DFT results

When ceria (CeO2) in Fm-3m (at 6 GPa) is calculated with GGA-PBEsol, the static dielectric constant is 25.7. In experiments on CeO2 (Fm-3m) at ambient pressure, the static permittivity is 26 (bulk). We ran r²SCAN on the Al-In compound AlIn3 in Pm-3m (remark: doubtful: it includes the strain energy of another functional's geometry) and found that its formation energy is 0.14 eV per atom. When α-elemental tin (-1.5% biaxial strain in the (001) plane) is calculated with MACE-MPA-0 (machine-learned potential), the lowest optical phonon at the zone centre (negative if imaginary) is 156.8 cm⁻¹. When rock-salt scandium monoarsenide in Fm-3m (at 4 GPa) is calculated with GGA-PBE, the calculated band gap is 0.00 eV. As measured, ScAs (Fm-3m) at ambient pressure has a band gap of 0 eV (metallic, no gap). When the Ta-Cu-Ga compound TaCu2Ga in Fm-3m is calculated with rSCAN, the mean Fermi velocity is 4.472 10⁵ m/s. We ran r²SCAN on C15 LaIr2 and found that its volume is 19.0 Å³ per atom. Experiment gives LaIr2 (Fd-3m) a volume of 18.92 Å³/atom (diffraction). We ran GGA-PBE on TaZrC2 (tantalum zirconium carbide) in P4/mmm and found that its density of states within about 0.2 eV of the Fermi level is 0.281 states/eV per atom and its mean Fermi velocity is 7.625 10⁵ m/s. We ran GGA-PBEsol on A15 V3Au and found that its bulk modulus is 212 GPa. We ran PET-OMAD-S (machine-learned potential) on CdTe (cadmium(II) telluride) (+2% biaxial strain in the (001) plane) and found that its energy relative to the unstrained cell is 3.240 meV/atom and its mean in-plane stress, positive in tension is 0.772 GPa. We ran PW91 on the Mg-Ru compound MgRu2 in Fd-3m and found that its volume is 16.1 Å³ per atom. When Au2AgIn in P3m1 is calculated with GGA-PBEsol, the elastic constant C33 is 174.9 GPa, the elastic constant C44 is 31.06 GPa, the Drude plasma energy (mean over directions) is 6.589 eV, the Drude plasma energy (in the basal plane) is 6.415 eV, the Drude plasma energy (along c) is 6.924 eV and the resistivity times mean free path, ρλ (mean over directions) is 12.93 10⁻¹⁶ Ω m². When rock-salt barium monotelluride (+2% biaxial strain in the (110) plane) is calculated with GGA-PBEsol, the bulk modulus is 29 GPa. In experiments on BaTe (Fm-3m), the bulk modulus is 29.4 GPa (high-pressure x-ray diffraction).